Simulation summary

Q: What does LDA give for Br6CaMn (C2)?
A: The largest spin moment on one atom is 3.002 μB.

Task: estimate the PBEsol result for Ta5Fe (P4/mmm) (+2.4% biaxial strain in the (100) plane) (remark: without LO-TO splitting).
Answer: highest zone-center phonon frequency 220 cm-1

Q: What does HSE06 give for Be4OTe3 (P-43m)?
A: The calculated band gap is 0.58 eV.

Q: What does B1WC give for ordered Mg0.5Cd0.5S (R3m)?
A: The calculated band gap is 2.85 eV.

Task: estimate the vdW-DF3-opt1 result for ScLaPt2Al2 (P-3m1) (at 12 GPa).
Answer: density of states within about 0.2 eV of the Fermi level 0.523 states/eV per atom

Task: estimate the r2SCAN result for Au2MoTa (Pmmm).
Answer: density of states within about 0.2 eV of the Fermi level 0.844 states/eV per atom, mean Fermi velocity 4.487 10⁵ m/s, Drude plasma energy (mean over directions) 6.036 eV and resistivity times mean free path, ρλ (mean over directions) 7.771 10⁻¹⁶ Ω m²

Task: estimate the HSE06 result for Pt3S8 (R-3).
Answer: volume 18.1 Å³/atom

Task: estimate the TASK result for MgPb3Sn2Te6 (P3m1).
Answer: calculated smallest direct gap 1.131 eV

Q: What does r2SCAN give for rock-salt cadmium(II) sulfide (Fm-3m) (uniaxial [001] strain of +1.5%)?
A: The energy relative to the unstrained cell is 1.410 meV/atom and the uniaxial stress, positive in tension is 1.453 GPa.

Q: What does HSE06 give for ZnWO4 (I41/a)?
A: The lowest optical phonon at the zone centre (negative if imaginary) is -71.02 cm⁻¹.

Q: What does MACE-MPA-0 (machine-learned potential) give for tetragonal molybdenum monoboride?
A: The formation energy is -0.52 eV/atom.
In experiments on MoB (I41/amd), the formation enthalpy is -104 kJ/mol (at 298 K).

Task: estimate the rVV10 result for TaNbTiSnS8 (P-1).
Answer: calculated band gap 0.00 eV

Q: What does PBEsol give for Co2MnSc2Sn (P-3m1)?
A: The density of states within about 0.2 eV of the Fermi level is 0.896 states/eV per atom, the spin polarisation near the Fermi level is -28.27 %, the shear modulus (Hill average) is 55.78 GPa, the Young's modulus (Hill average) is 142.7 GPa, the elastic constant C11 is 184.5 GPa and the elastic constant C12 is 73.98 GPa.

Task: estimate the PBEsol result for Hf4Zr (I4/m) (remark: without LO-TO splitting).
Answer: highest zone-center phonon frequency 145 cm-1

Task: estimate the PBEsol result for Cd2Ni3Si (R-3m).
Answer: formation energy -0.27 eV/atom

Task: estimate the PBEsol result for CaLaPrZn (I4/mmm).
Answer: formation energy -0.03 eV/atom

Task: estimate the PBEsol result for double perovskite cesium sodium yttrium fluoride.
Answer: lowest optical phonon at the zone centre (negative if imaginary) 60.97 cm⁻¹, mean lattice thermal conductivity at 300 K 0.767 W/(m K) and mean lattice thermal conductivity at 300 K with a single isotope of each element 0.767 W/(m K)

Task: estimate the r2SCAN result for 1T-PdSe2 (P-3m1) (at 20 GPa).
Answer: calculated band gap 0.00 eV
In experiments on PdSe2 (layered pentagonal, Pbca) at ambient pressure, the band gap is 0.49 eV (300 K, photoconductor spectral response).

Q: What does r²SCAN+D3(BJ)-ATM give for Si2SO3 (C2)?
A: The volume is 16.2 Å³/atom.

Q: What does PBEsol give for CsSbZn (P-6m2)?
A: The bulk modulus is 27 GPa.

Task: estimate the PBEsol result for Be3Mg2S4Se (Imm2).
Answer: volume 17.8 Å³/atom

Q: What does MACE-MPA-0 (machine-learned potential) give for BeCu2SnTe4 (I-4) (-0.8% uniaxial strain along [100])?
A: The volume is 27.7 Å³/atom.

Task: estimate the PET-OMat-S (machine-learned potential) result for BaCuFeO5Y (P4mm) (remark: not the ground state; without LO-TO splitting).
Answer: highest zone-center phonon frequency 599 cm-1
Measurements on BaCuFeO5Y (alloy, P4/mmm) find a highest zone-centre phonon of 675 cm⁻¹ (300 K, Raman).

Q: What does AM05 give for CoPt2 (C2/m)?
A: The density of states within about 0.4 eV of the Fermi level is 1.182 states/eV per atom, the spin polarisation near the Fermi level is -35.38 % and the largest spin moment on one atom is 1.923 μB.